PBE run on Pb2MnHgO4 (P4/mmm), at 5 GPa finished: maximum site-projected spin moment = 2.527 μB
PET-OMAD-S (machine-learned potential) run on C14 YOs2 (P63/mmc), -4.5% biaxial strain in the (0001) plane finished: energy relative to the unstrained structure = 75.76 meV/atom, average in-plane normal stress (+ tensile, − compressive) = -17.43 GPa
PW91 run on FeCo (No. 166), on the lattice of FePd finished: density of states N(E) averaged over approximately EF ± 0.2 eV = 1.180 states/eV per atom, mean Fermi velocity ⟨vF⟩ = 2.673 10⁵ m/s, spin polarisation in the vicinity of the Fermi level = -71.94 %, maximum site-projected spin moment = 2.802 μB [experiment: unstrained FeCo (Pm-3m): ordered moment 2.9 μB (for Fe, ordered alloy, neutron diffraction and magnetometer)]
HSE06@PBE run on Ca2SnO4 (Pbam), -1.5% uniaxial strain along [001] finished: computed lowest direct bandgap = 4.413 eV [experiment: unstrained Ca2SnO4 (Pbam): band gap 5.05 eV]
r2SCAN run on Mg7SeSTe5 (No. 8) finished: computed band gap = 2.71 eV
PBEsol run on AgCrSe2 (R3m) finished: mean atomic volume = 20.2 A^3/atom [experiment: volume 20.74 Å³/atom (300 K, diffraction)]
MACE-MPA-0 (machine-learned potential) run on Zr3Ti3MoN7 (No. 8) (remark: without LO-TO splitting) finished: highest Γ-point phonon frequency = 516 cm^-1
PBE+D3(BJ) run on VSn2S6 (P-3m1), +1% biaxial strain in the (0001) plane finished: mean atomic volume = 20.8 A^3/atom
PBE run on PbTiO2Te (No. 107) finished: density of states N(E) averaged over approximately EF ± 0.2 eV = 0.276 states/eV per atom
LDA run on BiGaO2Te (No. 107) finished: density of states N(E) averaged over approximately EF ± 0.2 eV = 0.194 states/eV per atom
PBE run on TaSiC2 (No. 156), +1% biaxial strain in the (10-10) plane finished: density of states N(E) averaged over approximately EF ± 0.4 eV = 0.330 states/eV per atom, energy relative to the unstrained structure = 2.930 meV/atom, average in-plane normal stress (+ tensile, − compressive) = 4.144 GPa
PBE+U run on ordered Hf0.5Ti0.5O2 (No. 119) finished: mean atomic volume = 13.1 A^3/atom
PBEsol run on hexagonal La2O3, +1.6% biaxial strain in the (0001) plane finished: CBM effective mass = 1.21 mₑ
MACE-MPA-0 (machine-learned potential) run on ordered Be5Zn0.5Cd0.5O6 (No. 1), +1% biaxial strain in the (010) plane finished: energy relative to the unstrained structure = 1.599 meV/atom, average in-plane normal stress (+ tensile, − compressive) = 3.095 GPa
r2SCAN run on Sn3Si7 (R3m), -0.8% biaxial strain in the (0001) plane finished: out-of-plane strain normal to (0001) = 0.341 %
PBEsol run on Ba3ZrTi2O9 (No. 123), +3% shear strain between [110] and [001] finished: energy relative to the unstrained structure = 3.977 meV/atom, τ = 3.197 GPa
PBE+D3(BJ) run on HfZrS4 (P2/m), +2% biaxial strain in the (100) plane, other dimensions held (remark: doubtful) finished: CBM effective mass = 0.66 mₑ
rSCAN run on PbNbO3 (No. 221) finished: density of states N(E) averaged over approximately EF ± 0.2 eV = 0.383 states/eV per atom
PBEsol run on SnTiO3 (No. 38) finished: computed lowest direct bandgap = 1.856 eV
PBE run on Nb4Se3 (No. 166) finished: computed band gap = 0.00 eV
PBEsol run on NiHgF3 (No. 221) finished: enthalpy of formation = -1.20 eV/atom
LDA run on ordered Ag3CrO4Br0.5Cl0.5 (No. 99), -1% uniaxial strain along [100] finished: cell length c = 5.228 Å, density = 6.191 g cm⁻³, ⟨dNN⟩ = 1.988 Å, shortest Br–neighbor distance in the first coordination shell = 2.518 Å, longest Br bond length in the first coordination shell = 2.710 Å, average lateral strain = 0.446 %
revPBE run on ScGa2AlO6 (No. 146), +1.2% shear strain between [11-20] and [1-100] finished: computed lowest direct bandgap = 3.949 eV
PBE run on NaHHf2O5 (No. 8) finished: computed band gap = 2.98 eV
WC run on CdSnCl4 (No. 12), on the lattice of PbSnCl4 (remark: doubtful) finished: harmonic mean of the directional hole effective masses = 2.553 mₑ
PBEsol run on MoFeB2 (Pmc21), +2% biaxial strain in the (100) plane finished: lattice constant a = 2.931 Å, unit-cell edge length b = 4.413 Å, cell length c = 5.782 Å, density = 7.699 g cm⁻³, ⟨dNN⟩ = 1.993 Å, shortest Mo–neighbor distance in the first coordination shell = 2.269 Å
RPBE run on Sr2HfMnO6 (No. 123), -2.4% biaxial strain in the (001) plane (remark: not the ground state; doubtful) finished: density of states N(E) averaged over approximately EF ± 0.2 eV = 0.094 states/eV per atom, spin polarisation in the vicinity of the Fermi level = 77.52 %
PET-OMat-S (machine-learned potential) run on Sr2CdWO6 (No. 59) finished: energy per atom referenced to the I4/m structure = 54.48 meV/atom
HSE06@PBE run on rutile SnO2, -1% biaxial strain in the (001) plane finished: computed lowest direct bandgap = 2.448 eV [experiment: unstrained SnO2 (rutile, P42/mnm): band gap 3.7 eV]
TPSS run on ThAsTe (P4/nmm) (remark: doubtful: it includes the strain energy of another functional's geometry) finished: enthalpy of formation = -1.24 eV/atom
LAK run on LiHg6Cd (P4/mmm) (remark: doubtful: it includes the strain energy of another functional's geometry) finished: enthalpy of formation = 0.28 eV/atom
MACE-MPA-0 (machine-learned potential) run on In6PAs5 (No. 6) finished: shear modulus (VRH average) = 21.81 GPa, Young's modulus (Voigt–Reuss–Hill average) = 57.84 GPa, Hill-averaged Poisson ratio = 0.326, empirically estimated Vickers hardness = 3.293 GPa, aggregate compressional wave velocity VP = 4.032 km s⁻¹, shear sound speed (polycrystalline) = 2.049 km s⁻¹